Simulation summary

Calculations on Ga3AlAs4 in I-42m with r2SCAN meta-GGA yield a volume of 22.8 Å³/atom. With DFT (PBEsol), we obtain for tetragonal TiW2GeSi5 in I4mm an energy of formation of -0.44 eV/atom. Calculations on hexagonal MoWS2Se2 in P-6m2 (under uniaxial strain of +1.5% in the [1-100] direction, other dimensions fixed) with PBE+D3(BJ) yield a lowest optical phonon at the zone centre (negative if imaginary) of 28.10 cm⁻¹. Calculations on rhombohedral In4CdAs4O in R3m with MACE-MPA-0 (machine-learned potential) yield an energy of formation of -0.37 eV/atom. Calculations on RuIrO4 in P-421m (+3% biaxial strain in the (110) plane, other dimensions held) with MACE-MPA-0 (machine-learned potential) yield an energy relative to the unstrained cell of 36.63 meV/atom and a mean in-plane stress, positive in tension of 16.72 GPa. With DFT (PBEsol), we obtain for rhombohedral CoLiOSe in R3m (pressure: 1.5 GPa) a lattice constant a of 3.134 Å, a lattice constant c of 16.91 Å, a density of 5.568 g/cm³, a mean distance to the nearest neighbour of 2.072 Å, a shortest distance from Co to its first shell of neighbours of 2.125 Å and a longest distance from Co to its first shell of neighbours of 2.231 Å. With PBEsol+SOC, we obtain for cubic AlLaO3 ([110]–[001] shear strain: +1.5%) a calculated band gap of 3.33 eV. In the lab, unstrained AlLaO3 (R-3c) shows a band gap of 5.6 eV (single crystal, optical measurement). Calculations on trigonal WSnSeTe3 in P3m1 (pressure: 2 GPa) with rev-vdW-DF2 yield a change in volume of -4.986 %. Calculations on beta-quartz SiO2 (-4.5% strain applied along the [1-100] axis) with DFT (PBE) yield a mean electron mass of 0.52 m_e. In experiments on SiO2 (amorphous), the electron mass is 0.5 m_e (film, tunnelling effective mass, thermally grown thin oxide, Fowler-Nordheim tunnelling). Calculations on Tl2CO in P3m1 with SevenNet-l3i5 (machine-learned potential) yield a lowest optical phonon at the zone centre (negative if imaginary) of 45.03 cm⁻¹. Calculations on tetragonal TiHf3S8 in I-42m (pressure: 9 GPa) with DFT (PBEsol) yield a calculated smallest direct gap of 0.535 eV. Calculations on orthorhombic MoNb in Cmmm ([010]–[100] shear strain: +0.75%) with DFT (PBE) yield a density of states within about 0.2 eV of the Fermi level of 0.638 states/eV per atom, a mean Fermi velocity of 7.515 10⁵ m/s, an energy relative to the unstrained cell of 0.142 meV/atom and a shear stress of 0.370 GPa. Calculations on anatase HfO2 with DFT-LDA yield an energy of formation of -3.95 eV/atom. Measurements on HfO2 (phase not stated) find a formation enthalpy of -1120 kJ/mol (298 K). With AM05, we obtain for rock-salt MgSe in Fm-3m a mean electron mass of 0.29 m_e. Calculations on monoclinic CrTiHf2N4 in P2/m (biaxially strained by +1.5% in the (100) plane) with PET-OMat-S (machine-learned potential) yield an energy relative to the unstrained cell of 6.737 meV/atom and a mean in-plane stress, positive in tension of 6.980 GPa. Calculations on tetragonal CdGe2ZnO4 in P4mm (pressure: 3 GPa) with DFT-LDA yield a calculated band gap of 0.00 eV. Calculations on Zn4SSeTe2 in P3m1 with MACE-MPA-0 (machine-learned potential) yield a bulk modulus of 48 GPa. With DFT-LDA, we obtain for monoclinic VCrTe4 in P2/m a density of states within about 0.2 eV of the Fermi level of 0.783 states/eV per atom, a spin polarisation near the Fermi level of 68.07 % and a largest spin moment on one atom of 2.471 μB. With r2SCAN meta-GGA, we obtain for monoclinic Al4TiCo2 in Cm (-2.25% strain applied along the [001] axis) a volume of 13.2 Å³/atom. With MS2, we obtain for TiMoRu2 in P4/mmm a density of states within about 0.2 eV of the Fermi level of 0.685 states/eV per atom and a mean Fermi velocity of 4.632 10⁵ m/s. Calculations on rhombohedral AlZnScO4 in R3m (biaxially strained by -3.6% in the (0001) plane) with r2SCAN meta-GGA (remark: doubtful) yield a hole mass (harmonic mean over directions) of 1.838 m_e. With r2SCAN meta-GGA, we obtain for TaNbSi2 in R-3m (at 5 GPa) a density of states within about 0.2 eV of the Fermi level of 0.555 states/eV per atom. With HSE06@PBE, we obtain for corundum-type Ta2Mg4O9 a calculated smallest direct gap of 6.183 eV. With DFT (PBEsol), we obtain for hexagonal Ta2AsP in P-6m2 (under uniaxial strain of +3% in the [11-20] direction, other dimensions fixed) a mean distance to the nearest neighbour of 2.552 Å, a shortest distance from As to its first shell of neighbours of 2.620 Å and a longest distance from As to its first shell of neighbours of 2.632 Å. With rev-vdW-DF2, we obtain for orthorhombic Ga2B2N3As in Pmm2 (pressure: 6 GPa) a lattice constant a of 3.061 Å, a lattice constant b of 6.015 Å, a lattice constant c of 5.372 Å, a density of 4.667 g/cm³, a mean distance to the nearest neighbour of 1.707 Å and a shortest distance from N to its first shell of neighbours of 1.475 Å. With PET-OMAD-S (machine-learned potential), we obtain for cubic ZnLiP in F-43m (biaxially strained by +1% in the (001) plane) an energy relative to the unstrained cell of 1.316 meV/atom and a mean in-plane stress, positive in tension of 1.377 GPa. Calculations on trigonal Zn2CdMg3S6 in P3m1 (at the lattice parameters of Mg3CdZn2Se6) with DFT (PBE) yield a mean distance to the nearest neighbour of 2.538 Å and a mean distance from the S site to its 4 nearest neighbours of 2.575 Å. Calculations on monoclinic NbTaY2O8 in C2 (+1.5% strain applied along the [001] axis) with DFT (PBEsol) yield a calculated smallest direct gap of 3.895 eV. With SevenNet-l3i5+D3(BJ) (machine-learned potential), we obtain for orthorhombic Ag3LiO2 in Ibam (biaxially strained by +2% in the (001) plane) a volume of 14.4 Å³/atom. In experiments on unstrained Ag3LiO2 (Ibam), the volume is 14.10 Å³/atom (diffraction). With PBEsol+D3, we obtain for hexagonal AlN in P63/mmc (+0.75% strain applied along the [11-20] axis) a volume of 8.5 Å³/atom. Experimentally, unstrained AlN (P63mc) has a volume of 10.43 Å³/atom (diffraction). With r²SCAN+rVV10, we obtain for B2 IrAl in Pm-3m a bulk modulus of 257 GPa. Calculations on monoclinic W3Zr4N7 in C2/m with DFT (PBEsol) yield an energy of formation of -1.16 eV/atom.